rocksalt LaSb (+0.5% isotropic strain within the (001) plane) was studied in revPBE+D3(BJ)-ATM, where its volume equals 34 Å³ per atom. In experiments on unstrained LaSb (Fm-3m), the volume is 33.93 Å³/atom (diffraction).
In<sub>6</sub>Sb<sub>5</sub>N (space group P31m) (-1.2% isotropic strain within the (0001) plane) was studied in DFT (r2SCAN), where its volume equals 30 Å³ per atom.
In<sub>5</sub>BN<sub>6</sub> (space group P3m1) was studied in DFT (PBEsol), where its volume equals 14 Å³ per atom.
Fe2CoNiB4 (space group Pm) (+2% biaxial strain in the (001) plane) was studied in DFT (PBE), where its volume equals 8 Å³ per atom.
Within rev-vdW-DF2, VCuP<sub>2</sub>S<sub>6</sub> (space group C2) is found to have a volume of 19 Å³ per atom.
half-Heusler NiHfSi (-2.25% isotropic strain within the (001) plane) was studied in PET-OMat-S (machine-learned potential), where its volume equals 16 Å³ per atom.
Ga2AlP2As (space group Imm2) was studied in PET-OMat-S (machine-learned potential), where its volume equals 22 Å³ per atom.
Within DFT (PBEsol), GaLaGe (space group P-6m2) is found to have a volume of 23 Å³ per atom.
AlGaNP (space group P3m1) was studied in PBE+D3(BJ), where its volume equals 15 Å³ per atom.
Within PET-MAD-S 1.6+D3(BJ) (machine-learned potential), ferroelectric NbLiO<sub>3</sub> (space group R3c) (-2% [11-20] uniaxial strain) is found to have a volume of 10 Å³ per atom. When unstrained NbLiO3 (R3c) is measured, the volume is 10.55 Å³/atom (diffraction).
Within DFT-LDA, Ga4P3As (space group Pmm2) is found to have a volume of 20 Å³ per atom.
Within r2SCAN+D3(BJ), Bi<sub>2</sub>O<sub>3</sub> (space group Fd-3m) is found to have a volume of 17 Å³ per atom. In experiments on Bi2O3 (P-421c), the volume is 16.88 Å³/atom (diffraction).
cubic BiLi<sub>3</sub> was studied in PET-MAD-S 1.6 (machine-learned potential), where its volume equals 19 Å³ per atom.
Within PET-OMat-S (machine-learned potential), Sn<sub>3</sub>TiO<sub>8</sub> (space group Immm) is found to have a volume of 12 Å³ per atom.
Within DFT (PBE), MnNi<sub>6</sub>O<sub>8</sub> (space group R-3m) (-0.5% isotropic strain within the (0001) plane) is found to have a volume of 10 Å³ per atom. Measurements on unstrained MnNi6O8 (Fm-3m) find a volume of 9.60 Å³/atom (diffraction).
Within PBE+D3(BJ), BiSbTe<sub>3</sub> (space group R3m) (+0.75% [11-20] uniaxial strain) is found to have a volume of 33 Å³ per atom.
YAgCs<sub>2</sub>F<sub>6</sub> (space group P4/mmm) (P4/mmm ordering, 33% unlike pairs) was studied in DFT (PBE), where its volume equals 22 Å³ per atom.
PdWS3Se (space group P3m1) was studied in rev-vdW-DF2, where its volume equals 19 Å³ per atom.
Ni<sub>2</sub>CoSi<sub>6</sub> (space group Immm) (-0.75% isotropic strain within the (001) plane) was studied in DFT (PBEsol), where its volume equals 13 Å³ per atom.
Hf2SnGeO8 (space group Immm) was studied in DFT (PBE), where its volume equals 12 Å³ per atom.
ordered Sn<sub>0.125</sub>Si<sub>0.875</sub>C (space group Cm) was studied in DFT (PBEsol), where its volume equals 11 Å³ per atom.
Within PET-OMat-S (machine-learned potential), 14H-SiC (space group P3m1) (-1.5% isotropic strain within the (10-10) plane) is found to have a volume of 10 Å³ per atom. In experiments on unstrained SiC (P3m1), the volume is 10.35 Å³/atom (diffraction).
ferroelectric TaLiO<sub>3</sub> (+0.75% [11-20] uniaxial strain) was studied in PET-MAD-S 1.6+D3(BJ) (machine-learned potential), where its volume equals 10 Å³ per atom. Measurements on unstrained TaLiO3 (R3c) find a volume of 10.57 Å³/atom (293 K, diffraction).
CoMnGe<sub>2</sub>O<sub>6</sub> (space group C2/c) was studied in PBE+U, where its volume equals 12 Å³ per atom.
Within DFT (PBEsol), Zr<sub>2</sub>CN (space group Pm) is found to have a volume of 12 Å³ per atom.
Within DFT (PBEsol), ordered GaP<sub>0.5</sub>As<sub>0.5</sub> (space group P3m1) (-1% isotropic strain within the (10-10) plane) is found to have a volume of 21 Å³ per atom.
Within RPBE, MgO (space group Fm-3m) (-1.2% isotropic strain within the (111) plane) is found to have a volume of 10 Å³ per atom. Experimentally, unstrained MgO (Fm-3m) has a volume of 9.33 Å³/atom (diffraction).
TaTiBa<sub>2</sub>O<sub>6</sub> (space group P4/mmm) was studied in PET-OMat-S (machine-learned potential), where its volume equals 14 Å³ per atom.
ordered ZnSe<sub>0.6</sub>Te<sub>0.4</sub> (space group Imm2) was studied in PBE+D3(BJ), where its volume equals 25 Å³ per atom.
ZnS (space group P63mc) (-1% biaxial strain in the (0001) plane) was studied in Stillinger-Weber (force field), where its volume equals 20 Å³ per atom. Measurements on unstrained ZnS (16-layer polytype, P63mc) find a volume of 19.78 Å³/atom (diffraction).
FeCo (space group Pm-3m) was studied in DFT (PBEsol) (remark: doubtful), where its volume equals 10 Å³ per atom. As measured, it has a volume of 11.66 Å³/atom (diffraction).
V<sub>2</sub>Hf<sub>3</sub> (space group P3m1) was studied in MACE-MPA-0 (machine-learned potential), where its volume equals 19 Å³ per atom.